DFT results

Compound & Symmetry & System & expt. & Functional & Remark & Mean atomic volume [A^3/atom] \\
\hline
Sr$_2$TiGeO$_6$ & Fm$\bar{3}$m & P = 5 GPa & - & PBEsol & - & 11.1 \\
CsCl-type CsBr & Pm-3m & at 4 GPa & - & r²SCAN & - & 34.2 \\
Al$_7$PAs$_6$ & Imm2 & (001) in-plane biaxial strain of +0.5% & - & GFN1-xTB (tight binding) & - & 21.7 \\
Pt$_2$IrNiSi$_4$ & Pm & uniaxial strain ∥ [001]: +1.5% & - & PBE & - & 14.5 \\
SbFeO2F2 & C2/c & at 4 GPa & SbFeO2F2 (C2/c) at ambient pressure: volume 13.15 Å³/atom (293 K, diffraction) & r²SCAN & - & 12.4 \\
ordered SnS$_{0.5}$Se$_{1.5}$ & P$\bar{6}$m2 & - & - & LDA & doubtful: it relaxed to a cell whose proportions differ from the given one's by over 8% & 23.4 \\
CoP & Pnma & - & volume 11.66 Å³/atom (diffraction) & PBEsol & - & 11.1 \\
SnGe2SiO8 & Imm2 & +3% biaxial strain in the (100) plane & - & MACE-MPA-0 (machine-learned potential) & - & 10.5 \\
Ge$_2$Sb$_2$S$_5$ & Cm & uniaxial strain ∥ [001]: +1.6% & - & PET-OMAD-S (machine-learned potential) & - & 22.7 \\
WTaSe$_2$Te$_2$ & P3m1 & - & - & rev-vdW-DF2 & - & 23.7 \\
MnFePdNi5 & P4/mmm & - & - & AM05 & - & 11.3 \\
MnRu3 & P63/mmc & - & - & MACE-MPA-0 (machine-learned potential) & - & 13.4 \\
GeSi$_3$C$_3$Sn & P3m1 & - & - & SevenNet-l3i5 (machine-learned potential) & - & 14.3 \\
FeCuBC & Amm2 & - & - & LDA & not the ground state; doubtful & 7.8 \\
In$_3$PSb$_2$ & Imm2 & uniaxial strain ∥ [100]: +0.75% & - & MACE-MPA-0 (machine-learned potential) & - & 32.6 \\
KLaSiS$_4$ & P2$_1$/m & uniaxial strain ∥ [100]: -0.5% & - & r²SCAN & - & 26.0 \\
potassium niobate & P4mm & uniaxial strain ∥ [110]: -2.25% & unstrained KNbO3 (P4mm): volume 12.98 Å³/atom (diffraction) & PET-OMAD-S (machine-learned potential) & - & 12.7 \\
MgInGe & F$\bar{4}$3m & - & - & PET-OMAD-S (machine-learned potential) & - & 24.0 \\
ordered Cd$_{0.25}$Hg$_{0.75}$S & P3m1 & - & - & PBEsol & - & 25.4 \\
cuprite (cuprous oxide) & - & - & volume 12.97 Å³/atom (diffraction) & LDA & - & 12.1 \\
AgCu4Al5 & C2/m & +3.6% uniaxial strain along [010] & - & PET-OMat-S (machine-learned potential) & - & 15.0 \\
ordered Ru$_2$Ge$_{0.5}$Si$_{0.5}$ & P$\bar{6}$m2 & P = 6 GPa & - & MACE-MPA-0 (machine-learned potential) & - & 13.4 \\
ordered Hg$_{0.5}$Cd$_{0.5}$Se$_{0.25}$S$_{0.25}$Te$_{0.5}$ & Pmm2 & (001) in-plane biaxial strain of +0.5% & - & Stillinger-Weber (force field) & - & 30.0 \\
Pb2CuZnO4 & P4/mmm & - & - & LDA & - & 15.0 \\
Ta$_3$CN$_2$ & Amm2 & - & - & PBE & - & 11.6 \\
ordered In$_{0.8}$Ga$_{0.2}$As & R3m & - & - & r2SCAN+rVV10 & - & 27.1 \\
MoVSSe3 & P3m1 & +2% equibiaxial strain in (0001) & - & PBE+D3(BJ) & - & 19.3 \\
PtNiGeSi & Pm & (100) in-plane biaxial strain of +1% & - & PBE & - & 14.8 \\
In$_3$NAsSb & P3m1 & - & - & PBEsol & - & 25.4 \\
Cu$_2$CdO$_4$ & I4$_1$/a & - & - & SevenNet-0 (machine-learned potential) & - & 11.1 \\
hcp Cd & P63/mmc & - & volume 21.59 Å³/atom (diffraction) & r2SCAN+D3(BJ) & - & 21.2 \\
MnFePd$_3$Ni$_3$ & P4mm & (001) in-plane biaxial strain of -1.5% & - & PBEsol & - & 12.4 \\